Calculated properties

compound; space group; system; functional; cell volume per atom [A^3/atom]; lab value
potassium lead sulfide K2PbS3; Cc, No. 9; treated as non-magnetic; r2SCAN+rVV10; 30; -
NbAuAl; Cmcm; -; r²SCAN; 16; -
Ra2Bi4O7I2; P1, No. 1; -; r2SCAN+rVV10; 23; -
LuRu2In; Fm-3m; -; r²SCAN; 17; -
boron oxyfluoride; Pmn21, No. 31; -; r2SCAN+D4; 9; -
TaVW4Al2 intermetallic; P-4m2, No. 115; -; r²SCAN; 15; -
rubidium copper arsenide RbCu2As4; Fddd, No. 70; -; r2SCAN+rVV10; 22; -
sodium gold thallium arsenide NaAuTlAs; Ama2, No. 40; treated as non-magnetic; r2SCAN+rVV10; 24; -
SrCrC3I4; C2/m, No. 12; -; r2SCAN+rVV10; 28; -
iron aluminum silicide Fe5AlSi2; R-3m, No. 166; -; r²SCAN; 11; -
BaBeAsH; P3m1, No. 156; -; PBE; 19; -
LiSr(O2)3; R-3, No. 148; -; PBE; 12; -
Rb4Mn3Cl4F8; I4/mmm, No. 139; -; r2SCAN+rVV10; 24; -
AgGaS2; Pmc21; -; HSE06; 22; AgGaS2 (I-42d): volume 21.15 Å³/atom (diffraction)
Nb3Sb2Te5; I-43m, No. 217; -; r²SCAN; 24; -
lithium thallium fluoride LiTlF4; I41/a, No. 88; -; r²SCAN; 12; -